Simulation summary

We ran r²SCAN on BaRh₂Sn₂ (I4/mmm) and found that its ρ is 7.933 g/cc, its mean distance to the closest neighbouring atom is 2.805 Å, its a is 4.485 Å, its lattice constant c is 12.09 Å and its ⟨d⟩ from the Rh site to its 4 NNs is 2.608 Å.
We ran r²SCAN on RuPt (Pmma) and found that its ρ is 17.07 g/cc, its mean distance to the closest neighbouring atom is 2.693 Å, its a is 4.429 Å, its length of lattice vector b is 2.742 Å, its lattice constant c is 4.746 Å and its ⟨d⟩ from the Ru site to its 12 NNs is 2.728 Å.
We ran PBEsol on Pb₆SSe₄Te (P3m1) and found that its ρ is 8.285 g/cc, its mean distance to the closest neighbouring atom is 3.042 Å, its a is 4.330 Å, its lattice constant c is 21.22 Å and its average distance from the Pb site to the atoms in its nearest-neighbour shell is 3.051 Å.
When Ag₂ZnGeSe₂S₂ (C2) is calculated with r²SCAN, the ρ is 5.198 g/cc, the mean distance to the closest neighbouring atom is 2.362 Å, the a is 13.48 Å, the length of lattice vector b is 5.438 Å, the lattice constant c is 5.481 Å and the β (conventional cell) is 113.7 °.
We ran r²SCAN on Zr3Ge (Pm-3m) and found that its ρ is 7.062 g/cc, its mean distance to the closest neighbouring atom is 3.065 Å, its a is 4.334 Å and its ⟨d⟩ from the Zr site to its 12 NNs is 3.065 Å.
We ran HSE06 on RbKTl2Br2Cl2 (P2/m) and found that its ρ is 4.272 g/cc, its mean distance to the closest neighbouring atom is 3.313 Å, its a is 8.156 Å, its length of lattice vector b is 4.724 Å, its lattice constant c is 8.156 Å and its β (conventional cell) is 109.1 °.
When TaNi₂ (P6/mmm) is calculated with r²SCAN, the ρ is 12.83 g/cc, the mean distance to the closest neighbouring atom is 2.462 Å, the a is 4.114 Å, the lattice constant c is 2.634 Å and the ⟨d⟩ from the Ta site to its 14 NNs is 2.704 Å.
We ran r²SCAN on PtCuZn (I4mm) and found that its ρ is 13.52 g/cc, its mean distance to the closest neighbouring atom is 2.543 Å, its a is 2.921 Å, its lattice constant c is 9.328 Å and its ⟨d⟩ from the Cu site to its 12 NNs is 2.688 Å.
We ran r2SCAN+rVV10 on Pd₂Se₂IBr₃ (Pm) and found that its ρ is 6.054 g/cc, its mean distance to the closest neighbouring atom is 2.591 Å, its a is 6.621 Å, its length of lattice vector b is 3.704 Å, its lattice constant c is 8.867 Å and its β (conventional cell) is 111.5 °.
When WSTe (P3m1) is calculated with r2SCAN+rVV10, the ρ is 8.842 g/cc, the mean distance to the closest neighbouring atom is 2.522 Å, the a is 3.330 Å, the lattice constant c is 13.44 Å and the ⟨d⟩ from the W site to its 3 NNs is 2.405 Å.
We ran r²SCAN on Zr₂PtIrSi₂ (Pmn2₁) and found that its ρ is 10.70 g/cc, its mean distance to the closest neighbouring atom is 2.559 Å, its a is 3.924 Å, its length of lattice vector b is 6.614 Å, its lattice constant c is 7.485 Å and its ⟨d⟩ from the Ir site to its 12 NNs is 2.822 Å.
When La₂YScO₈ (Cm) is calculated with HSE06, the ρ is 5.522 g/cc, the mean distance to the closest neighbouring atom is 1.957 Å, the a is 13.49 Å, the length of lattice vector b is 3.891 Å, the lattice constant c is 6.633 Å and the β (conventional cell) is 111.2 °.
We ran r²SCAN on Cd2SiO4 (I-42m) and found that its ρ is 4.913 g/cc, its mean distance to the closest neighbouring atom is 1.792 Å, its a is 5.280 Å, its lattice constant c is 7.686 Å and its average distance from the O site to the atoms in its nearest-neighbour shell is 1.634 Å.
We ran r²SCAN on KAuS (Cmcm) and found that its ρ is 5.381 g/cc, its mean distance to the closest neighbouring atom is 2.619 Å, its a is 6.319 Å, its length of lattice vector b is 7.849 Å, its lattice constant c is 6.674 Å and its ⟨d⟩ from the K site to its 13 NNs is 3.560 Å. Experimentally, it has a = 6.304, b = 7.85, c = 6.52 Å (diffraction, on the paper's own axes).
We ran HSE06 on SrInGeH (P3m1) and found that its ρ is 5.213 g/cc, its mean distance to the closest neighbouring atom is 2.284 Å, its a is 4.439 Å, its lattice constant c is 5.154 Å and its ⟨d⟩ from the Ge site to its 3 NNs is 2.657 Å.
When Li₇Zn (Fm3̄m) is calculated with r²SCAN, the ρ is 1.300 g/cc, the mean distance to the closest neighbouring atom is 2.952 Å, the a is 8.349 Å and the ⟨d⟩ from the Li site to its 12 NNs is 2.952 Å.
When Zn₄Pt₂InAl (P6̄m2) is calculated with r²SCAN, the ρ is 9.971 g/cc, the mean distance to the closest neighbouring atom is 2.559 Å, the a is 4.381 Å, the lattice constant c is 7.950 Å and the ⟨d⟩ from the Zn site to its 11 NNs is 2.825 Å.
We ran r²SCAN on MgCd₂BeSe₄ (Pm) and found that its ρ is 4.760 g/cc, its mean distance to the closest neighbouring atom is 2.433 Å, its a is 6.787 Å, its length of lattice vector b is 4.099 Å, its lattice constant c is 7.197 Å and its β (conventional cell) is 90.01 °.
We ran HSE06 on YZr₂NbO₈ (I4̄) and found that its ρ is 5.856 g/cc, its mean distance to the closest neighbouring atom is 1.993 Å, its a is 5.153 Å, its lattice constant c is 10.51 Å and its ⟨d⟩ from the Y site to its 8 NNs is 2.329 Å.
When Mg₂In (P6̄2m) is calculated with r²SCAN, the ρ is 3.984 g/cc, the mean distance to the closest neighbouring atom is 2.968 Å, the a is 8.158 Å, the lattice constant c is 3.545 Å and the ⟨d⟩ from the In site to its 9 NNs is 3.030 Å. As measured, it has a = 8.27, c = 3.42 Å (Fe2P type).
We ran r²SCAN on AgCuIn₂Se₂S₂ (P1) and found that its ρ is 5.287 g/cc, its mean distance to the closest neighbouring atom is 2.413 Å, its a is 5.805 Å, its length of lattice vector b is 5.809 Å, its lattice constant c is 7.080 Å and its average bond length from Se to its 4 closest atoms is 2.583 Å.
We ran r²SCAN on La₂LuNi₂ (Cmmm) and found that its ρ is 7.819 g/cc, its mean distance to the closest neighbouring atom is 2.755 Å, its a is 4.387 Å, its length of lattice vector b is 13.95 Å, its lattice constant c is 3.957 Å and its ⟨d⟩ from the Lu site to its 2 NNs is 2.820 Å.
We ran r²SCAN on BNbO₄ (F4̄3m) (-1% biaxial strain in the (001) plane) and found that its ρ is 2.556 g/cc, its mean distance to the closest neighbouring atom is 1.517 Å, its shortest O nearest-neighbour distance is 1.455 Å, its distance from oxygen to the furthest atom in its first coordination sphere is 1.455 Å and its (001) out-of-plane strain is 1.401 %. When unstrained BNbO4 (zircon type, I41/amd) is measured, the density is 5.27 g/cm³ (X-ray density).
When HgGaSe (P-6m2) is calculated with r²SCAN, the ρ is 6.884 g/cc, the mean distance to the closest neighbouring atom is 2.693 Å, the a is 3.736 Å and the ⟨d⟩ from the Ga site to its 4 NNs is 2.490 Å.